Simulation summary

vdW-DF-cx predicts that Hf<sub>2</sub>CN in R-3m (+1% uniaxial strain along [0001]) has a density of states within about 0.2 eV of the Fermi level of 0.221 states/eV per atom and a mean Fermi velocity of 9.263 10⁵ m/s.

PBE+D3(BJ) predicts that LiAsF<sub>4</sub> in C2/m (remark: doubtful) has a hole mass (harmonic mean over directions) of 4.228 m_e.

Measurements on CaZn2Sb2 (P-3m1) find a band gap of 0.26 eV (polycrystal, thermal gap from the Seebeck maximum). TPSS predicts that CaZn<sub>2</sub>Sb<sub>2</sub> in P-3m1 has a calculated band gap of 0.00 eV.

PBEsol gives Zn3SeTe2 in P3m1 a volume of 26.0 Å³/atom.